DFT results

NbAuIn₂ (P4/mmm, #123) was studied in HSE06 hybrid DFT, where its computed band gap equals 0.00 eV.

MgScCu₂ (P6₃/mmc, #194) was studied in DFT (PBEsol) (remark: without LO-TO splitting), where its highest optical phonon frequency at Γ equals 304 cm⁻¹.

Within PET-OMat-S+D3(BJ) (machine-learned potential), AgBS2 (I-42d) (-3% biaxial strain in the (001) plane) is found to have an average volume per atom of 15.4 Å^3/atom.

Measurements on AgInSe2 (I-42d) find a highest zone-centre phonon of 219 cm⁻¹ (single crystal, polarised far-infrared reflectivity at room temperature). Within DFT (PBEsol), AgInSe₂ (R3m, #160) (remark: without LO-TO splitting) is found to have a highest optical phonon frequency at Γ of 218 cm⁻¹.